Relaxed structures from a DFT study of Pt on Cd's site in CdSe (P63mc)

They can include metastable forms and reference structures, such as a clean host or a free molecule. Learned potentials proposed many of the starting structures, and made any amorphous part.

A periodic cell (Cd47PtSe48, charge +2, atomic moments summing to 1.5 μB), relaxed in r2SCAN+rVV10:
96
Lattice="0 0 14.0861 12.9489 7.476 0 0 14.9521 0" pbc="T T T"
Pt 0.009 2.487 0.003
Cd 4.325 2.536 0.026
Cd 2.201 6.215 0.024
Cd 6.484 6.237 0.02
Cd 8.629 9.998 0.03
Cd 2.108 13.705 0.025
Cd 6.477 13.697 0.023
Cd 10.768 13.663 0.025
Cd 12.94 17.446 0.021
Cd 10.812 21.165 0.028
Se 12.943 9.962 2.469
Se 4.319 9.978 2.641
Se 2.149 13.715 2.65
Se 8.639 17.441 2.64
Se 4.319 2.504 2.652
Se 2.174 6.229 2.651
Se 6.48 6.233 2.658
Se 0.005 9.974 2.659
Se 8.635 9.979 2.655
Se 6.483 13.706 2.659
Se 10.794 13.696 2.651
Se 10.801 21.176 2.652
Cd 0.014 5.004 3.504
Cd 2.168 8.735 3.542
Cd 6.469 8.724 3.54
Cd 10.772 8.709 3.5
Cd 4.323 12.465 3.54
Cd 2.18 16.199 3.508
Cd 6.487 16.198 3.541
Cd 10.797 16.203 3.539
Cd 8.631 19.928 3.54
Cd 4.33 4.99 3.56
Cd 0.006 12.458 3.561
Cd 8.635 12.466 3.563
Se 2.148 1.256 6.142
Se 0.004 4.972 6.139
Se 10.803 8.728 6.135
Se 4.317 4.984 6.2
Se 2.165 8.714 6.185
Se 6.481 8.733 6.184
Se 0.001 12.464 6.201
Se 4.305 12.464 6.183
Se 8.638 12.459 6.202
Se 6.469 16.206 6.183
Se 10.79 16.185 6.183
Se 8.645 19.935 6.183
Cd 6.488 6.237 7.045
Cd 0.001 9.957 7.045
Cd 12.947 9.969 7.025
Cd 6.466 13.711 7.048
Cd 4.307 2.489 7.062
Cd 2.152 6.223 7.061
Cd 10.793 6.245 7.06
Cd 4.319 9.971 7.064
Cd 8.648 9.962 7.058
Cd 2.157 13.721 7.061
Cd 10.805 13.696 7.063
Cd 8.635 17.442 7.06
Se 2.144 6.228 9.72
Se 6.482 6.235 9.695
Se 10.787 6.253 9.719
Se 0.003 9.965 9.695
Se 4.32 9.972 9.715
Se 8.653 9.95 9.717
Se 12.943 9.967 9.673
Se 2.166 13.729 9.72
Se 6.476 13.707 9.697
Se 10.817 13.698 9.721
Se 4.308 17.433 9.719
Se 8.637 17.442 9.711
Cd 4.324 4.989 10.533
Cd 0.001 12.458 10.529
Cd 8.633 12.458 10.529
Cd 2.137 1.266 10.557
Cd 0.008 4.956 10.565
Cd 8.629 4.983 10.568
Cd 2.16 8.73 10.574
Cd 6.476 8.719 10.573
Cd 10.812 8.734 10.588
Cd 4.325 12.463 10.576
Cd 6.482 16.193 10.574
Cd 10.797 16.203 10.573
Se 4.33 4.991 13.185
Se 8.652 5 13.219
Se 2.143 8.696 13.223
Se 6.499 8.732 13.222
Se 4.285 12.501 13.225
Se 8.633 12.454 13.185
Se 10.807 16.149 13.223
Se 6.442 16.195 13.222
Se 12.942 19.936 13.185
Se 2.02 1.355 13.27
Se 0.022 4.796 13.275
Se 10.934 8.811 13.291
Cd 4.309 9.981 14.084
Cd 8.634 17.43 14.083

A periodic cell (Cd47PtSe48, atomic moments summing to 1.5 μB), relaxed in r2SCAN+rVV10:
96
Lattice="0 0 14.0861 12.9489 7.476 0 0 14.9521 0" pbc="T T T"
Cd 2.118 6.16 0
Cd 6.496 6.232 0.013
Cd 0.01 9.956 0.016
Cd 8.757 9.963 0.009
Cd 10.848 13.621 0.013
Cd 6.478 13.706 0
Pt 0.251 2.358 0.212
Se 4.265 2.499 2.607
Se 10.783 6.25 2.642
Se 2.151 6.252 2.648
Se 4.298 9.996 2.645
Se 12.797 10.076 2.64
Se 6.475 13.72 2.647
Se 2.138 13.764 2.613
Se 8.61 17.47 2.644
Se 6.461 6.247 2.661
Se 8.595 9.991 2.654
Se 10.76 13.752 2.656
Se 12.941 17.461 2.663
Cd 2.044 1.326 3.452
Cd 4.301 4.984 3.515
Cd 8.628 5.007 3.531
Cd 2.155 8.74 3.538
Cd 6.444 8.74 3.54
Cd 0.002 12.487 3.51
Cd 4.294 12.501 3.498
Cd 6.438 16.219 3.494
Cd 10.767 16.24 3.544
Cd 10.716 8.72 3.56
Cd 8.629 12.475 3.553
Cd 12.924 12.558 3.558
Se 2.152 1.26 6.113
Se 4.322 12.463 6.148
Se 6.482 16.208 6.145
Se 0.001 5.019 6.192
Se 4.315 5.008 6.164
Se 8.641 4.996 6.182
Se 2.164 8.729 6.188
Se 6.482 8.738 6.19
Se 10.778 8.722 6.195
Se 8.64 12.467 6.202
Se 10.787 16.203 6.193
Se 12.936 19.938 6.16
Cd 0.001 2.509 7.003
Cd 4.316 2.502 7
Cd 2.157 13.715 6.992
Cd 6.47 13.722 7.042
Cd 2.163 6.241 7.085
Cd 6.479 6.239 7.058
Cd 10.796 6.237 7.085
Cd 0.003 9.975 7.06
Cd 4.321 9.981 7.065
Cd 8.637 9.977 7.097
Cd 10.793 13.718 7.099
Cd 8.627 17.456 7.061
Se 0.018 2.499 9.638
Se 2.174 13.668 9.644
Se 4.361 17.459 9.648
Se 2.138 6.223 9.736
Se 6.485 6.233 9.706
Se 10.799 6.261 9.735
Se 0.01 9.967 9.708
Se 4.336 9.961 9.716
Se 8.683 9.952 9.748
Se 6.49 13.705 9.693
Se 10.838 13.686 9.75
Se 8.653 17.447 9.713
Cd 2.189 16.183 10.412
Cd 4.317 4.989 10.571
Cd 8.643 4.99 10.59
Cd 2.169 8.725 10.594
Cd 6.501 8.723 10.595
Cd 0.007 12.464 10.569
Cd 4.332 12.46 10.579
Cd 8.648 12.461 10.578
Cd 6.49 16.195 10.58
Cd 10.805 16.191 10.594
Cd 0.024 4.924 10.678
Cd 10.871 8.748 10.657
Se 2.098 1.279 13.06
Se 4.332 4.994 13.216
Se 8.687 5.014 13.238
Se 2.164 8.676 13.241
Se 6.55 8.738 13.243
Se 0.007 12.447 13.214
Se 4.305 12.462 13.224
Se 8.642 12.458 13.224
Se 10.818 16.139 13.241
Se 6.473 16.212 13.225
Se 0.019 4.709 13.336
Se 11.058 8.854 13.32
Cd 4.261 2.482 14.04
Cd 2.142 13.758 14.049
Cd 10.845 6.314 14.079
Cd 4.341 9.947 14.083
Cd 8.665 17.447 14.082

A periodic cell (Cd47PtSe48, charge -2), relaxed in r2SCAN+rVV10:
96
Lattice="0 0 14.0861 12.9489 7.476 0 0 14.9521 0" pbc="T T T"
Cd 6.432 6.26 0.029
Cd 6.403 13.683 0.03
Cd 8.597 17.506 0.032
Cd 10.674 13.689 0.069
Cd 2.022 5.789 0.25
Pt 0.149 3.636 0.665
Se 4.378 2.527 2.619
Se 10.784 6.237 2.631
Se 8.62 10.004 2.627
Se 2.204 13.693 2.639
Se 0.11 2.316 2.699
Se 6.491 6.254 2.689
Se 0.012 10.038 2.66
Se 4.368 10.011 2.664
Se 6.481 13.74 2.688
Se 10.728 13.813 2.705
Se 8.639 17.5 2.689
Se 2.254 6.364 2.818
Cd 0.014 4.946 3.118
Cd 10.785 8.756 3.443
Cd 0.012 12.54 3.535
Cd 4.343 4.98 3.577
Cd 8.655 5.033 3.574
Cd 6.5 8.742 3.562
Cd 2.182 8.87 3.582
Cd 4.337 12.479 3.566
Cd 8.635 12.47 3.558
Cd 2.308 16.165 3.56
Cd 6.496 16.234 3.553
Cd 10.814 16.288 3.57
Se 12.945 12.487 5.952
Se 10.788 8.735 6.122
Se 4.34 4.983 6.226
Se 8.654 5.021 6.229
Se 2.167 8.772 6.229
Se 6.482 8.754 6.219
Se 0.004 12.494 6.201
Se 4.318 12.474 6.224
Se 8.632 12.469 6.208
Se 2.2 16.201 6.202
Se 6.487 16.221 6.21
Se 10.807 16.242 6.219
Cd 0.004 2.564 6.926
Cd 2.106 6.218 6.966
Cd 10.853 13.699 6.994
Cd 4.325 2.499 7.133
Cd 6.481 6.259 7.097
Cd 10.815 6.295 7.11
Cd 0.011 10.012 7.121
Cd 4.325 9.988 7.141
Cd 8.675 9.971 7.093
Cd 2.157 13.73 7.12
Cd 6.481 13.726 7.091
Cd 8.641 17.474 7.097
Se 0.016 2.375 9.574
Se 2.159 6.233 9.627
Se 10.816 13.708 9.645
Se 6.477 6.238 9.743
Se 8.679 9.956 9.74
Se 6.483 13.711 9.738
Se 8.651 17.448 9.745
Se 4.307 2.487 9.769
Se 10.802 6.275 9.752
Se 4.297 9.948 9.786
Se 0.028 9.973 9.77
Se 2.169 13.727 9.758
Cd 0.033 4.844 10.405
Cd 4.285 5.005 10.608
Cd 8.654 5 10.614
Cd 6.502 8.739 10.627
Cd 0.005 12.479 10.647
Cd 4.321 12.461 10.63
Cd 8.677 12.471 10.587
Cd 6.483 16.211 10.635
Cd 10.817 16.171 10.625
Cd 2.144 8.66 10.723
Cd 2.148 1.258 10.769
Cd 10.839 8.76 10.784
Se 12.782 12.709 12.983
Se 8.542 12.435 13.228
Se 1.838 1.478 13.346
Se 4.308 4.965 13.25
Se 8.629 5.051 13.257
Se 6.462 8.767 13.27
Se 4.21 12.484 13.27
Se 6.441 16.201 13.278
Se 10.737 16.23 13.265
Se 12.935 19.923 13.283
Se 2.154 8.503 13.351
Se 11.068 8.913 13.371
Cd 4.162 2.414 14.021
Cd 10.801 6.403 14.029
Cd 8.758 9.89 14.027
Cd 2.082 13.929 14.04
Cd 0.045 9.911 14.07
Cd 4.215 9.956 14.085

A periodic cell (Cd47PtSe48, charge +1, atomic moments summing to 2.2 μB), relaxed in r2SCAN+rVV10:
96
Lattice="0 0 14.0861 12.9489 7.476 0 0 14.9521 0" pbc="T T T"
Cd 4.301 2.517 0.014
Cd 2.169 6.202 0.028
Cd 6.478 6.232 0.016
Cd 4.31 9.965 0.007
Cd 8.639 9.988 0.029
Pt 12.941 9.963 0.006
Cd 2.123 13.705 0.028
Cd 6.46 13.707 0.017
Cd 10.771 13.677 0.005
Cd 8.628 17.441 0
Cd 12.943 17.432 0.014
Cd 10.811 21.18 0.005
Se 12.947 9.964 2.484
Se 4.319 2.499 2.648
Se 10.779 13.703 2.643
Se 8.631 17.442 2.644
Se 10.794 21.176 2.642
Se 2.165 6.226 2.66
Se 6.474 6.229 2.657
Se 4.314 9.967 2.65
Se 8.629 9.973 2.66
Se 2.15 13.698 2.661
Se 6.471 13.704 2.659
Se 12.947 17.443 2.656
Cd 4.324 4.985 3.548
Cd 2.157 8.727 3.538
Cd 6.466 8.718 3.54
Cd 10.781 8.711 3.497
Cd 4.319 12.454 3.542
Cd 8.626 12.465 3.547
Cd 12.942 12.468 3.49
Cd 2.169 16.195 3.495
Cd 6.478 16.197 3.535
Cd 10.787 16.198 3.532
Cd 8.631 19.931 3.531
Cd 12.941 19.927 3.546
Se 2.151 1.25 6.137
Se 10.797 8.724 6.138
Se 12.947 12.451 6.133
Se 4.315 4.981 6.191
Se 2.159 8.714 6.181
Se 6.476 8.726 6.182
Se 4.308 12.46 6.185
Se 8.633 12.459 6.19
Se 6.466 16.202 6.179
Se 10.788 16.188 6.177
Se 8.638 19.937 6.175
Se 12.946 19.936 6.189
Cd 0 2.492 7.018
Cd 2.149 6.221 7.05
Cd 6.479 6.23 7.048
Cd 8.64 9.963 7.048
Cd 6.469 13.708 7.049
Cd 8.632 17.442 7.047
Cd 12.946 17.438 7.047
Cd 4.305 2.487 7.057
Cd 10.79 6.238 7.053
Cd 4.313 9.966 7.06
Cd 2.153 13.716 7.051
Cd 10.799 13.697 7.054
Se 0.001 2.491 9.666
Se 4.296 2.48 9.711
Se 2.141 6.221 9.705
Se 6.473 6.23 9.695
Se 10.787 6.248 9.708
Se -0.001 9.966 9.693
Se 4.313 9.967 9.71
Se 8.643 9.955 9.704
Se 2.158 13.723 9.706
Se 6.471 13.704 9.696
Se 10.807 13.694 9.708
Se 8.63 17.441 9.698
Cd 8.629 12.458 10.549
Cd 2.131 1.255 10.584
Cd 0.003 4.956 10.58
Cd 4.316 4.984 10.55
Cd 8.629 4.982 10.564
Cd 2.154 8.719 10.574
Cd 6.473 8.719 10.574
Cd 10.81 8.738 10.574
Cd 4.313 12.461 10.575
Cd 6.472 16.196 10.567
Cd 10.79 16.196 10.563
Cd 12.947 19.933 10.55
Se 4.319 4.989 13.201
Se 8.645 4.999 13.215
Se 2.148 8.69 13.223
Se 6.496 8.728 13.224
Se 4.287 12.475 13.226
Se 8.615 12.459 13.201
Se 6.445 16.204 13.218
Se 10.791 16.168 13.215
Se 12.946 19.923 13.202
Se 2.023 1.321 13.279
Se 0.001 4.829 13.275
Se 10.912 8.797 13.273

A periodic cell (Cd47PtSe48, atomic moments summing to 1.5 μB), relaxed in r2SCAN+rVV10 with forces of up to 0.11 eV/Å left:
96
Lattice="0 0 14.0861 12.9489 7.476 0 0 14.9521 0" pbc="T T T"
Cd 2.107 6.188 0.02
Cd 6.451 6.217 -0.001
Cd 4.346 9.921 0.007
Cd 8.736 9.959 0.013
Cd 2.158 13.58 0.036
Cd 6.458 13.703 0.007
Cd 10.676 13.782 0.031
Cd 12.947 17.423 0.009
Cd 8.599 17.491 0
Se 0.018 2.523 2.367
Se 4.308 2.493 2.631
Se 10.799 6.244 2.633
Se 8.622 17.457 2.65
Se 2.162 6.232 2.663
Se 6.471 6.23 2.65
Se 4.322 9.964 2.657
Se 8.641 9.975 2.658
Se 2.155 13.695 2.671
Se 6.469 13.711 2.654
Se 10.772 13.724 2.669
Se 12.947 17.442 2.656
Cd 2.105 1.277 3.44
Cd 10.857 8.76 3.447
Cd 4.319 4.975 3.532
Cd 8.643 5.003 3.524
Cd 2.159 8.724 3.54
Cd 6.485 8.719 3.537
Cd 12.939 12.427 3.459
Cd 4.318 12.457 3.539
Cd 8.625 12.467 3.543
Cd 6.46 16.206 3.526
Cd 10.779 16.212 3.539
Cd 12.936 19.935 3.533
Se 2.139 1.259 6.105
Se 10.824 8.741 6.111
Se 12.947 12.446 6.117
Se 4.313 4.98 6.182
Se 8.643 4.999 6.174
Se 2.161 8.714 6.188
Se 6.49 8.725 6.187
Se 4.316 12.458 6.185
Se 8.637 12.458 6.19
Se 6.463 16.205 6.174
Se 10.787 16.198 6.185
Se 12.941 19.941 6.18
Cd 4.288 2.481 7.046
Cd 10.795 6.264 7.049
Cd 0.001 9.97 7.047
Cd 2.155 13.73 7.025
Cd 6.476 13.71 7.047
Cd 10.808 13.698 7.048
Cd 8.626 17.453 7.041
Cd 0.012 2.5 7.053
Cd 2.142 6.214 7.054
Cd 6.474 6.228 7.054
Cd 4.323 9.964 7.057
Cd 8.667 9.958 7.051
Se 0.03 2.51 9.693
Se 2.136 6.215 9.709
Se 6.465 6.225 9.701
Se 10.796 6.27 9.705
Se 8.671 9.949 9.706
Se 0.006 9.963 9.692
Se 4.328 9.952 9.705
Se 2.165 13.711 9.674
Se 6.478 13.704 9.692
Se 10.805 13.7 9.698
Se 4.29 17.427 9.702
Se 8.626 17.456 9.687
Cd 0.003 12.463 10.544
Cd 10.784 16.2 10.549
Cd 4.305 4.973 10.575
Cd 8.64 4.998 10.564
Cd 2.161 8.712 10.576
Cd 6.497 8.719 10.579
Cd 10.846 8.754 10.632
Cd 4.316 12.452 10.557
Cd 8.639 12.454 10.558
Cd 12.941 12.452 10.644
Cd 2.142 16.179 10.624
Cd 6.468 16.2 10.56
Se 4.279 4.961 13.218
Se 8.656 5.043 13.213
Se 2.16 8.69 13.226
Se 6.547 8.717 13.227
Se 4.33 12.412 13.205
Se 8.603 12.448 13.204
Se 6.447 16.203 13.212
Se 10.756 16.242 13.199
Se 12.934 19.903 13.191
Se 11.028 8.85 13.289
Se 12.814 12.477 13.299
Se 2.073 16.075 13.283
Pt 0.198 2.622 13.918
Cd 4.245 2.452 14.067
Cd 10.838 6.303 14.065

A periodic cell (Cd23PtSe24, charge -2), relaxed in r2SCAN+rVV10 with forces of up to 0.20 eV/Å left:
48
Lattice="8.6326 0 -7.0431 -4.3163 7.476 -7.0431 4.3163 7.476 7.0431" pbc="T T T"
Cd 4.302 5.037 -10.61
Se 4.238 4.96 -7.95
Se 2.069 8.728 -7.921
Se 6.461 8.74 -7.811
Cd 4.252 10.079 -7.163
Cd 2.099 6.226 -7.062
Cd -2.243 6.462 -7.105
Cd 6.383 6.196 -7.006
Pt 8.801 3.379 -6.328
Se 4.296 9.98 -4.469
Se 6.415 13.652 -4.491
Se 4.249 2.479 -4.414
Se -2.111 6.186 -4.431
Se 2.156 6.217 -4.408
Se 6.405 6.279 -4.366
Se 0.039 9.978 -4.391
Se 8.678 9.982 -4.368
Se 8.698 2.199 -4.224
Cd 8.655 4.863 -4.014
Cd 6.385 1.186 -3.56
Cd 0.019 4.87 -3.571
Cd 4.301 4.952 -3.482
Cd 2.18 8.709 -3.499
Cd 6.474 8.778 -3.542
Cd 4.287 12.449 -3.515
Cd 0.017 12.474 -3.486
Cd -2.008 8.629 -3.406
Cd 2.163 1.236 -3.295
Cd 10.812 8.802 -3.269
Se 8.591 5.029 -1.13
Se -0.086 5.092 -0.953
Se 2.153 8.63 -0.857
Se 6.454 8.754 -0.889
Se 4.208 12.495 -0.865
Se 4.314 4.959 -0.837
Se -0.034 12.478 -0.836
Se 1.792 1.506 -0.713
Se 11.027 8.899 -0.681
Cd 10.674 6.356 -0.166
Cd 8.713 9.891 -0.057
Cd 4.134 2.412 -0.027
Cd 6.511 6.226 -0.04
Cd 0.047 9.973 0.016
Cd 4.26 9.974 -0.014
Cd 2.096 6.059 0.117
Se 6.479 6.267 2.63
Se 4.341 9.88 2.618
Se 2.219 6.355 2.74

A periodic cell (Cd47PtSe48, charge -1, atomic moments summing to 0.7 μB), relaxed in r2SCAN+rVV10:
96
Lattice="0 0 14.0861 12.9489 7.476 0 0 14.9521 0" pbc="T T T"
Cd 2.027 6.034 0.007
Cd 4.255 9.899 0.006
Cd 0.004 9.957 0.023
Cd 8.682 9.984 -0.001
Cd 6.436 13.691 0.018
Cd 8.638 17.432 0.011
Pt 12.251 9.887 0.488
Se 10.826 6.305 2.61
Se 8.624 9.978 2.65
Se 2.187 13.708 2.598
Se 4.401 17.463 2.606
Se 0.189 2.694 2.716
Se 6.465 6.227 2.654
Se 2.195 6.284 2.656
Se 0.026 9.993 2.675
Se 4.34 9.999 2.657
Se 6.491 13.732 2.669
Se 10.778 13.761 2.653
Se 8.675 17.492 2.661
Cd 10.933 8.869 3.333
Cd 8.671 5.052 3.495
Cd 6.483 8.714 3.53
Cd 0.016 12.509 3.491
Cd 4.325 12.491 3.539
Cd 8.648 12.463 3.527
Cd 2.266 16.19 3.462
Cd 6.528 16.228 3.546
Cd 4.304 4.97 3.552
Cd 0.007 5.162 3.605
Cd 2.197 8.763 3.557
Cd 10.812 16.234 3.56
Se 10.807 8.731 6.047
Se 0.021 12.463 6.149
Se 2.185 16.19 6.121
Se 0.006 5.021 6.234
Se 4.306 4.984 6.206
Se 8.643 4.99 6.151
Se 2.168 8.707 6.21
Se 6.471 8.716 6.179
Se 4.317 12.457 6.189
Se 8.646 12.478 6.18
Se 6.487 16.209 6.194
Se 10.803 16.198 6.21
Cd 0.009 2.48 6.976
Cd 10.809 6.26 6.993
Cd 8.665 9.959 6.995
Cd 6.485 6.222 7.058
Cd 0.016 9.984 7.067
Cd 4.324 9.967 7.079
Cd 2.161 13.726 7.066
Cd 6.479 13.708 7.06
Cd 10.791 13.708 7.128
Cd 4.308 17.434 7.079
Cd 8.647 17.462 7.072
Cd 2.164 6.226 7.158
Se 0.091 2.443 9.619
Se 8.622 9.964 9.647
Se 10.791 21.151 9.648
Se 6.465 6.209 9.71
Se 4.309 9.933 9.727
Se 0.01 9.96 9.716
Se 2.168 13.705 9.71
Se 6.47 13.693 9.706
Se 4.304 17.418 9.722
Se 8.646 17.429 9.721
Se 2.094 6.174 9.802
Se 10.833 13.666 9.773
Cd 10.838 8.734 10.406
Cd 4.303 4.963 10.607
Cd 2.149 8.688 10.618
Cd 6.494 8.704 10.599
Cd 4.314 12.436 10.589
Cd 8.633 12.444 10.583
Cd 0.003 12.461 10.587
Cd 6.474 16.19 10.591
Cd 10.806 16.178 10.604
Cd 8.634 19.932 10.594
Cd 12.918 12.304 10.747
Cd 2.188 16.157 10.75
Se 10.753 8.749 13.049
Se 4.299 4.947 13.25
Se 6.469 8.727 13.242
Se 0.03 12.446 13.229
Se 4.286 12.415 13.235
Se 8.606 12.479 13.226
Se 6.467 16.19 13.236
Se 8.657 19.942 13.239
Se 1.911 1.368 13.331
Se 2.106 8.592 13.264
Se 10.801 16.155 13.251
Se 12.845 12.073 13.396
Cd 10.842 6.304 14.037
Cd 2.182 13.831 14.004
Cd 4.204 17.344 14.016
Cd 6.461 6.218 14.084
Cd 10.842 13.627 14.079

A periodic cell (Cd23PtSe24, charge -1, atomic moments summing to 0.8 μB), relaxed in r2SCAN+rVV10:
48
Lattice="8.6326 0 -7.0431 -4.3163 7.476 -7.0431 4.3163 7.476 7.0431" pbc="T T T"
Cd 4.324 4.991 -10.579
Se 2.163 8.704 -7.998
Se 6.447 8.727 -8.007
Se 4.318 4.975 -7.927
Pt 8.507 2.423 -7.223
Cd 2.153 6.225 -7.07
Cd 6.523 6.216 -7.113
Cd 4.297 9.939 -7.062
Cd 8.586 9.972 -7.07
Cd -2.156 6.296 -7.042
Se 8.608 2.489 -4.708
Se 4.29 2.512 -4.372
Se -2.131 6.23 -4.38
Se 2.146 6.236 -4.411
Se 6.484 6.252 -4.444
Se 0.008 9.989 -4.434
Se 4.315 9.976 -4.413
Se 8.645 9.965 -4.409
Se 6.47 13.695 -4.417
Cd 6.525 1.282 -3.625
Cd 8.632 4.906 -3.629
Cd -2.222 8.781 -3.637
Cd 4.333 5.022 -3.528
Cd 2.149 8.73 -3.529
Cd 6.481 8.728 -3.525
Cd 4.319 12.465 -3.501
Cd 2.159 1.254 -3.411
Cd 0.016 4.991 -3.409
Cd 10.788 8.732 -3.412
Se 8.598 4.934 -0.958
Se 4.307 4.999 -0.877
Se 2.127 8.73 -0.882
Se 6.418 8.718 -0.878
Se 4.297 12.444 -0.859
Se 0.005 12.475 -0.874
Se 2.078 1.316 -0.783
Se 0.032 4.88 -0.771
Se 10.737 8.705 -0.774
Cd 4.311 2.471 -0.063
Cd 2.127 6.233 0.01
Cd 6.484 6.216 -0.011
Cd 10.74 6.191 -0.037
Cd 8.577 9.958 0.02
Cd 4.27 9.958 0.051
Se 6.492 6.259 2.645
Se 2.164 6.257 2.669
Se 4.312 9.974 2.692
Cd 4.33 4.997 3.516

A periodic cell (Cd23PtSe24, atomic moments summing to 1.5 μB), relaxed in r2SCAN+rVV10 with forces of up to 0.15 eV/Å left:
48
Lattice="8.6326 0 -7.0431 -4.3163 7.476 -7.0431 4.3163 7.476 7.0431" pbc="T T T"
Cd 4.332 5.029 -10.559
Se 4.289 4.979 -7.908
Se 2.083 8.74 -7.931
Se 6.459 8.65 -7.884
Cd 4.37 2.471 -7.051
Cd 6.523 6.123 -7.056
Cd 2.127 6.243 -7.029
Cd -2.203 6.306 -7.039
Cd 4.287 9.94 -7.042
Pt 8.374 2.342 -6.791
Se 4.343 2.468 -4.393
Se 8.782 2.596 -4.356
Se -2.111 6.237 -4.379
Se 2.144 6.216 -4.371
Se 6.496 6.227 -4.402
Se 0.059 9.983 -4.401
Se 4.339 10 -4.389
Se 8.62 10.022 -4.434
Se 6.515 13.781 -4.426
Cd 6.592 1.328 -3.557
Cd 0.002 4.922 -3.457
Cd 4.335 4.973 -3.546
Cd 8.664 5.061 -3.451
Cd -2.061 8.717 -3.478
Cd 2.207 8.714 -3.506
Cd 6.501 8.722 -3.546
Cd 4.365 12.513 -3.537
Cd 2.151 1.277 -3.428
Se 10.866 8.761 -1.041
Se 4.306 4.979 -0.892
Se 2.128 8.64 -0.859
Se 6.494 8.723 -0.895
Se -0.005 12.465 -0.887
Se 4.266 12.498 -0.884
Se 1.869 1.374 -0.78
Se -0.034 4.662 -0.799
Se 8.63 4.993 -0.815
Cd 4.298 9.965 -0.069
Cd 4.201 2.486 -0.007
Cd 2.075 6.103 -0.021
Cd 6.451 6.241 0.022
Cd 10.81 6.297 -0.038
Cd -0.019 9.967 -0.037
Se 2.185 6.226 2.616
Se 4.362 9.972 2.57
Se 6.504 6.281 2.666
Cd 2.174 8.751 3.351
Cd 4.358 5.005 3.513

A periodic cell (Cd23PtSe24, charge +3, net moment 1 μB), relaxed in HSE06:
48
Lattice="8.6326 0 -7.0431 -4.3163 7.476 -7.0431 4.3163 7.476 7.0431" pbc="T T T"
Se 6.432 8.75 -7.962
Se 4.27 4.982 -7.914
Se 2.133 8.748 -7.937
Cd 4.295 2.545 -6.972
Cd 2.127 6.249 -7.006
Cd 6.337 6.293 -7.022
Cd 8.621 9.937 -7.011
Cd 4.293 9.999 -6.999
Cd 6.498 13.633 -7.032
Se 8.613 2.577 -4.654
Se 2.114 6.241 -4.354
Se 6.426 6.269 -4.409
Se -0.001 9.976 -4.42
Se 4.304 9.988 -4.376
Se 8.629 9.963 -4.359
Se 6.475 13.726 -4.417
Se 4.294 2.512 -4.342
Se -2.168 6.22 -4.322
Cd 6.408 1.217 -3.517
Cd 0.002 4.945 -3.531
Cd 4.29 5.025 -3.523
Cd 8.586 5.116 -3.523
Cd -2.105 8.716 -3.547
Cd 2.159 8.732 -3.507
Cd 6.456 8.749 -3.502
Cd 0.024 12.44 -3.502
Cd 4.314 12.476 -3.512
Cd 8.595 12.455 -3.514
Se 4.292 4.986 -0.88
Se 8.62 5.011 -0.901
Se 2.134 8.687 -0.863
Se 6.53 8.708 -0.861
Se -0.004 12.425 -0.864
Se 4.299 12.489 -0.87
Se 1.91 1.276 -0.791
Se 11.011 8.834 -0.8
Se -0.05 4.791 -0.701
Cd 4.331 9.964 -0.074
Pt 0.001 2.505 0.002
Cd 4.318 2.537 0.008
Cd 6.454 6.228 0.033
Cd 2.23 6.254 0.09
Cd 2.131 13.584 0.089
Se 4.32 9.983 2.601
Se 2.176 6.234 2.711
Se 6.468 6.229 2.671
Cd 2.187 8.757 3.433
Cd 6.429 8.714 3.456

A periodic cell (Cd23PtSe24, charge +2, net moment 2 μB), relaxed in HSE06:
48
Lattice="8.6326 0 -7.0431 -4.3163 7.476 -7.0431 4.3163 7.476 7.0431" pbc="T T T"
Se 4.276 4.978 -7.922
Se 2.142 8.742 -7.937
Se 6.458 8.721 -7.934
Cd 6.527 13.703 -7.056
Cd 4.333 2.526 -6.998
Pt 8.623 2.485 -7.021
Cd 2.133 6.238 -7.016
Cd 6.373 6.252 -7.021
Cd 8.639 9.941 -7.03
Cd 4.311 9.994 -7.013
Se 8.706 2.53 -4.569
Se 4.317 2.482 -4.358
Se 2.128 6.226 -4.365
Se 6.456 6.236 -4.4
Se 0.019 9.966 -4.408
Se 4.322 9.982 -4.383
Se 8.634 9.967 -4.386
Se 6.49 13.735 -4.429
Se -2.152 6.214 -4.345
Cd 6.48 1.242 -3.531
Cd 0 4.94 -3.517
Cd 4.303 4.995 -3.534
Cd 8.617 5.049 -3.522
Cd -2.095 8.703 -3.52
Cd 2.175 8.721 -3.511
Cd 6.475 8.73 -3.518
Cd 0.026 12.446 -3.525
Cd 4.327 12.481 -3.536
Cd 8.613 12.458 -3.524
Se 4.294 4.969 -0.886
Se 8.649 5.02 -0.888
Se 2.151 8.663 -0.865
Se 6.542 8.705 -0.876
Se 10.987 8.857 -0.893
Se 0.005 12.432 -0.885
Se 4.304 12.479 -0.889
Se 1.952 1.267 -0.774
Se -0.081 4.784 -0.78
Cd 4.343 9.956 -0.07
Cd 4.304 2.509 0.013
Cd 2.172 6.195 0.049
Cd 6.457 6.221 0.014
Cd 2.142 13.61 0.067
Se 4.344 9.976 2.588
Se 2.172 6.23 2.679
Se 6.478 6.242 2.658
Cd 2.194 8.759 3.416
Cd 6.44 8.718 3.517
